Crystal	Symmetry	Functional	Calculated Eg^dir [eV]	experiment
NaSc(SeO3)2	Pnma	HSE06 hybrid DFT	5.52	optical gap = 5.5 eV (298 K, UV-vis diffuse reflectance)
ε-TeI4	-	HSE06+D3	2.23	-